Calculated properties

rhombohedral K6Au2Se3S (R3, No. 146) by DFT (PBEsol) => mean atomic volume 33.3 A^3/atom
hexagonal Sc2Y (P6/mmm, No. 191) by HISS => mean atomic volume 28.1 A^3/atom
orthorhombic WB2 (Pmmn, No. 59) by rev-vdW-DF2 => mean atomic volume 9.5 A^3/atom; vs experimental value: WB2 (P6/mmm): volume 8.03 Å³/atom (diffraction)
InGa3As4 (P-43m) by SG4 => mean atomic volume 23.9 A^3/atom
tetragonal Ag3SbTe4 (I-42m, No. 121) by optB88-vdW => mean atomic volume 33.7 A^3/atom
tetragonal MgCeSn (I4/mmm, No. 139) by SevenNet-l3i5 (machine-learned potential) => mean atomic volume 27.2 A^3/atom
La2CuSi (Pmmm) by r²SCAN+SOC => mean atomic volume 25.0 A^3/atom
rhombohedral MgZnO2 (R-3m, No. 166) by r2SCAN meta-GGA => mean atomic volume 9.5 A^3/atom
orthorhombic GeS2 (Pnnm, No. 58) by HISS => mean atomic volume 22.2 A^3/atom; vs experimental value: GeS2 (I-42d): volume 22.88 Å³/atom (diffraction)
tetragonal MgCd2ZnS4 (P-42m, No. 111) by DFT (PBEsol) => mean atomic volume 22.7 A^3/atom
tetragonal Mg2Cd3Se5 (I-4m2, No. 119), +0.5% isotropic strain within the (001) plane by r²SCAN+rVV10 => mean atomic volume 27.5 A^3/atom
orthorhombic Cu2SiS2Se (Imm2, No. 44) by r2SCAN meta-GGA => mean atomic volume 18.5 A^3/atom
rhombohedral In3Al2P4Bi (R3m, No. 160) by r²SCAN+rVV10 => mean atomic volume 25.5 A^3/atom
cubic SrPdCu4 (F-43m, No. 216) by DFT (PBEsol) => mean atomic volume 15.0 A^3/atom
cubic CaPdF6 (Fm-3m, No. 225), +1% isotropic strain within the (111) plane by r2SCAN meta-GGA => mean atomic volume 17.8 A^3/atom; vs experimental value: unstrained CaPdF6 (R-3): volume 14.18 Å³/atom (diffraction)
cubic RhPdCuAl (F-43m, No. 216), +3% isotropic strain within the (111) plane by r2SCAN meta-GGA => mean atomic volume 13.7 A^3/atom
Cu2ScAlSe4 (I-42m), +0.5% biaxial strain in the (001) plane by r2SCAN meta-GGA => mean atomic volume 22.9 A^3/atom
Sc6SiGeC2 (Fm-3m), -1.6% biaxial strain in the (001) plane by SevenNet-0 (machine-learned potential) => mean atomic volume 16.8 A^3/atom
tetragonal PbAg2Se2 (I4/mmm, No. 139) by MS2 => mean atomic volume 22.4 A^3/atom
trigonal Cd4Hg2STe5 (P3m1, No. 156) by PBE0-1/3 => mean atomic volume 33.3 A^3/atom
tetragonal Pb2SeS (P4mm, No. 99) by r²SCAN+rVV10 => mean atomic volume 27.7 A^3/atom
orthorhombic Pb2SrS3 (Immm, No. 71) by HSE06 hybrid DFT => mean atomic volume 26.9 A^3/atom
orthorhombic Ga5AlP4Sb2 (Pmm2, No. 25), -0.75% isotropic strain within the (001) plane by r2SCAN meta-GGA => mean atomic volume 22.7 A^3/atom
tetragonal Ga2AlP3 (I-4m2, No. 119), -0.75% isotropic strain within the (001) plane by TM => mean atomic volume 19.9 A^3/atom
tetragonal Ga2AlPSb2 (I-4m2, No. 119) by r²SCAN0 => mean atomic volume 25.5 A^3/atom
cubic Ga4As3Bi (P-43m, No. 215) by DFT (PBEsol) => mean atomic volume 24.8 A^3/atom
tetragonal Zr2GeSnO8 (I-4, No. 82) by r2SCAN meta-GGA => mean atomic volume 11.0 A^3/atom
tetragonal YHfSb (P4/nmm, No. 129) by optB88-vdW => mean atomic volume 25.0 A^3/atom
orthorhombic BaTa2O6 (Pbam, No. 55) by AM05 => mean atomic volume 13.8 A^3/atom
monoclinic Ag2CdSiS3Se (Cm, No. 8) by MACE-MPA-0 (machine-learned potential) => mean atomic volume 23.9 A^3/atom
rhombohedral BaCaBiPO6 (R3, No. 146) by MACE-MPA-0+D3(BJ) (machine-learned potential) => mean atomic volume 13.1 A^3/atom
rhombohedral Zn4Hg3S6Se (R3m, No. 160), at a pressure of 1 GPa by PET-OMat-S (machine-learned potential) => mean atomic volume 23.0 A^3/atom